Computed values

hexagonal Pt2SrCaO6 in P-6m2 / DFT (PBEsol) (remark: doubtful: the cell is unstable against strain in DFT) / C11 153.6 GPa / C12 62.62 GPa / C13 51.99 GPa / C33 244.0 GPa / C44 -36.72 GPa
A15 GaMo3 in Pm-3n / r2SCAN meta-GGA / average DOS within approximately ±0.2 eV of the Fermi level 0.444 states/eV per atom
trigonal ZnCd2MgO4 in P3m1, -1.2% biaxial strain parallel to (10-10) / DFT (PBE) / total energy per atom referenced to zero strain 1.616 meV/atom / mean in-plane stress σ∥ (positive = tensile) -1.537 GPa
rhombohedral Ge2Si3 in R3m, strained +1.2% in shear between [11-20] and [0001] / DFT (PBE) / calculated energy gap 0.5 eV
La2NiTiS6 in Fm-3m / r2SCAN meta-GGA / volume 20 Å³/atom
rhombohedral cadmium metatitanate (CdTiO3) in R-3c / SevenNet-0 (machine-learned potential) / heat of formation -2.3 eV/atom [measured: CdTiO3 (R-3): formation enthalpy -1231 kJ/mol (298 K, Barin's thermochemical tables)]
MgZnO2 in R-3m / r2SCAN+rVV10 / harmonic mean of the directional hole effective masses 1.185 mₑ
orthorhombic Au2SiP2 in Cmcm, under an applied pressure of 1.5 GPa / r2SCAN meta-GGA / maximum distance from P to its first-shell neighbors 2.314 Å / volume change -1.591 %